First-principles data

[MACE-MPA-0 (machine-learned potential)] Pb2CGe [R3m]: volume = 25 Å^3/atom
[rev-vdW-DF2] rock-salt PbSe [Fm-3m], neutral Se-on-Pb antisite, 32-atom cell, Se-rich (remark: doubtful): defect formation energy = 1.4 eV
[PBE+D3(BJ)] Ag [Fm-3m]: volume = 17 Å^3/atom [experimental value: volume = 17.05 Å³/atom (293 K, diffraction)]
[WC] Cu [Fm-3m], (110) surface, 5.0 Å film (remark: doubtful: it includes the strain energy of another functional's geometry): surface formation energy = 1.9 J/m^2 [experimental value: Cu (Fm-3m): mean surface energy = 1.65 J/m² (solid-vapour)]
[r²SCAN] VNbO5 [Cm]: unit-cell edge length a = 12.28 Å, b-axis lattice constant = 3.703 Å, unit-cell parameter c = 4.037 Å
[PET-OMat-S+D3(BJ) (machine-learned potential)] BiSbTe3 [R3m], two-dimensional crystal, 1-layer-thick film: energy of cleavage = 0.4 J/m^2
[PBEsol] GeHfSiO6 [P1]: volume = 16 Å^3/atom
[r²SCAN] orthorhombic BaI2, (001)-oriented surface, film 21.1 angstroms in thickness: ionization energy = 5.8 eV
[TPSS] Zr2N [P42/mnm], neutral vacancy on the N sublattice (V_N), 24-atom simulation cell (remark: doubtful: the average over energy may be far from the value at the Fermi level itself, and can even change the other way): DOS near EF (about ±0.4 eV) = 0.621 states/eV per atom
[PBEsol] Al4ScYN6 [Pm]: volume = 10 Å^3/atom
[PBE+D3(BJ)] ReMoS4 [Cm], two-dimensional crystal, thickness of 3 layers: work function Φ = 4.4 eV
[PBE] Bi2Se2Te, sheet: electron affinity = 4.9 eV
[EAM (force field)] Pt5NiFe2 [I4/mmm]: volume = 13 Å^3/atom
[HSEsol] double perovskite MoZnBa2O6: calculated max. energy gap near EF = 3.545 eV, calculated electronic gap between occupied and empty levels = 3.545 eV
[PBE] CdZnSe2 [Cm], (010) surface, 4.1 Å film (remark: doubtful: it includes the strain energy of another functional's geometry): surface formation energy = 0.2 J/m^2
[PBEsol] SnGeSi4O12 [C2]: volume = 14 Å^3/atom